- CuCrS2 (copper chromium sulfide) [No. 160], (11-20) surface plane, 7.0 Å film: DFT (PBE) vacuum work function 4.9 eV
- Fe2TeO6 [No. 136], (001) surface plane, 13.4 Å film: DFT (PBE) (remark: not the ground state; doubtful) near-Fermi-level density of states (DOS, window half-width ≈ 0.2 eV) 0.253 states/eV per atom, spin polarization near E_F -40.17 %
- BiSb3S6 [No. 8]: r2SCAN+D3(BJ) volume per atom 26 Å3/atom
- RuTi, (110) film, about 9 Å thick, with Rh for the outermost Ru: DFT-LDA average nearest-neighbor distance 2.567 Å, geometric thickness (center to center of the outermost atoms) 6.545 Å, substituent–host NN distance in the slab 2.513 Å
- KInTe2 (potassium indium telluride) [No. 140]: mBJ calculated E_gap 1.7 eV
- Li3PS4 [No. 121], (100) surface plane, 11.1 Å film: DFT (PBEsol) electron affinity 3.5 eV
- Pb2STe [R-3m]: DFT-LDA (remark: doubtful: it includes the strain energy of another functional's geometry) heat of formation -0.5 eV atom⁻¹
- tolbachite (CuCl2), isolated sheet, 4 layers: r2SCAN+D3(BJ) largest single-site spin moment (m_max) 0.578 Bohr magnetons
- alpha-Ga2O3 [No. 167], (0001) surface plane, 4.5 Å film: DFT-LDA calculated E_gap 2.2 eV [experimental value: bulk Ga2O3 (α, corundum, R-3c): band gap = 5.1 eV]
- ordered W0.5Mo0.5Te2 [No. 59], isolated sheet, 1 layer: rVV10 heat of formation 0.0 eV atom⁻¹
- wurtzite InN [P63mc], (10-10) surface, 15.3 Å film: HSEsol calculated E_gap 0.8 eV [experimental value: bulk InN (P63mc): band gap = 0.7 eV (photoluminescence)]
- VMoCoNi3 intermetallic [No. 5]: DFT (PBE) volume per atom 12 Å3/atom
- HfSnO4 (hafnium tin oxide) [No. 65], nitrogen dopant on an oxygen site (NO) (next to 1 Hf and 2 Sn), 1 in 16: DFT (PBE) (remark: doubtful: it includes the strain energy of another functional's geometry) substitution energy E_sub 4.5 eV
- NbVN2 [Pmma]: DFT (PBEsol) near-Fermi-level density of states (DOS, window half-width ≈ 0.4 eV) 0.367 states/eV per atom
- TiPd2Zn intermetallic [No. 123]: DFT (PBEsol) lattice parameter a 3.218 Å, cell parameter along the c axis 5.616 Å
- AlGa2PAs2 [No. 44]: HSE06@PBE calculated minimum vertical band gap 1.835 eV
- wolframite-type TaScO4, (001) surface plane, 10.2 Å film: DFT (PBEsol) electron affinity 3.5 eV
- NbSiC2 [No. 156], (11-20) surface plane, 8.0 Å film: DFT (PBE) near-Fermi-level density of states (DOS, window half-width ≈ 0.2 eV) 0.342 states/eV per atom
- Ba6SiGeO10 [No. 121]: DFT (PBEsol) volume per atom 17 Å3/atom
- rutile-type CrO2, (100) surface plane, 6.6 Å film: DFT (PBEsol) average nearest-neighbor distance 1.821 Å, distance between the top and bottom atomic planes of the slab 6.156 Å, smallest interatomic separation 1.781 Å
- LiIO3 [No. 173], nitrogen dopant on an oxygen site (NO), 5.56% N: PBE+D3(BJ) net spin magnetisation per cell 1 Bohr magnetons, largest single-site spin moment (m_max) 0.868 Bohr magnetons
- KO3Br [R3m], (11-20) surface, 14.8 Å film: HSE06 hybrid DFT calculated E_gap 5.5 eV
- ordered W0.75Mo0.25S2 [No. 44], neutral sulfur monovacancy (VS) (site 4 of 4), 24-atom cell, from the pure elements: PET-OMat-S+D3(BJ) (machine-learned potential) E_form 3.5 eV
- MgCuAg [Imma]: DFT-LDA density 6.905 g/cm3, average nearest-neighbor distance 2.631 Å, lattice parameter a 4.890 Å, length of lattice vector b 5.397 Å, cell parameter along the c axis 7.134 Å, mean nearest-neighbour (NN) distance of copper for a coordination number of 6 2.514 Å
- HgCd3S3Se [No. 156]: DFT (PBEsol) heat of formation -0.5 eV atom⁻¹
- ordered Hf0.4Zr0.6S2 [No. 12]: r2SCAN+D3(BJ) average interlayer distance d 5.857 Å
- Ag3Pb3AuBi intermetallic [No. 25]: revPBE near-Fermi-level density of states (DOS, window half-width ≈ 0.4 eV) 0.374 states/eV per atom
- BiSbSeTe2 [No. 12]: PET-OMat-S+D3(BJ) (machine-learned potential) volume per atom 31 Å3/atom
- HfTi3 [Imm2], (100) surface, 9.0 Å film: RPBE (remark: doubtful: it includes the strain energy of another functional's geometry) surface energy γ 1.6 J/m²
- L12 Pd3Co, (111) surface plane, 4.5 Å film: LDA (VWN) total magnetic moment per atom 0.8 μB per atom
- Y2Sc3AlN6 (yttrium scandium aluminum nitride) [No. 8]: DFT (PBEsol) volume per atom 12 Å3/atom
- MnAsS3, isolated sheet: DFT (PBEsol) (remark: not the ground state) vacuum work function 5.1 eV